DFT results

Task: estimate the HSE06 result for La2TaNbO8 [P2] (on the lattice of Lu2TaNbO8).
Answer: computed lowest direct bandgap 5.370 eV

Q: What does PBE0@PBE give for YNbN2S [#187] (+1% uniaxial strain along [0001], other dimensions held)?
A: The computed lowest direct bandgap is 2.077 eV.

Task: estimate the PBE result for hexagonal Na3Sb [P63/mmc] (+1.6% biaxial strain in the (0001) plane, other dimensions held).
Answer: computed lowest direct bandgap 0.334 eV
In the lab, unstrained Na3Sb (α, P63/mmc) shows a band gap of 1.1 eV.

Q: What does WC give for MgO [#225] (+3% uniaxial strain along [111], other dimensions held)?
A: The computed lowest direct bandgap is 4.309 eV.
In the lab, unstrained MgO (Fm-3m) shows a band gap of 7.7 eV (approximate).

Q: What does PBE0@PBE give for Lu2Ge2O5 [#164] (at 2 GPa)?
A: The computed lowest direct bandgap is 2.466 eV.

Task: estimate the PBE0@PBE result for K3TaNb2O9 [#38] (+1.5% biaxial strain in the (100) plane).
Answer: computed lowest direct bandgap 5.184 eV

Q: What does HSE06 give for hexagonal BN?
A: The computed lowest direct bandgap is 4.847 eV.
Experiment gives BN (hexagonal (h-BN), P63/mmc) a smallest direct gap of 6.4 eV (film, 300 K, photocurrent spectroscopy).

Task: estimate the HSEsol result for NaCl-type BaTe.
Answer: computed lowest direct bandgap 2.677 eV

Q: What does PW91 give for cubic perovskite PbHfO3?
A: The computed lowest direct bandgap is 2.481 eV.
Experimentally, PbHfO3 (perovskite, Pbam) has a band gap of 3.4 eV (optical measurement).

Task: estimate the HSE06@PBE result for a 2D form of Ga3TeS2.
Answer: computed lowest direct bandgap 2.386 eV

Q: What does HSE06 give for ZnO [F-43m] (-1.5% biaxial strain in the (111) plane, other dimensions held)?
A: The computed lowest direct bandgap is 2.354 eV.
Experiment gives unstrained ZnO (zinc blende, F-43m) a band gap of 3.27 eV.

Task: estimate the HSE06@PBE result for SrGa2P2 [P63/mmc].
Answer: computed lowest direct bandgap 0.913 eV

Task: estimate the PBE result for Ba2ZrTiO6 [#99] (+3% biaxial strain in the (110) plane, other dimensions held).
Answer: computed lowest direct bandgap 2.010 eV

Task: estimate the GW (G0W0 from PBE) result for Mg2CdZnO4 [#156] (+2.25% shear strain between [1-100] and [0001]).
Answer: computed lowest direct bandgap 2.064 eV

Task: estimate the HSE06@PBE result for LuNbO4 [#65].
Answer: computed lowest direct bandgap 4.398 eV

Q: What does WC give for LiBiO3 [#167]?
A: The computed lowest direct bandgap is 0.332 eV.
Measurements on LiBiO3 (Pccn) find a band gap of 1.63 eV.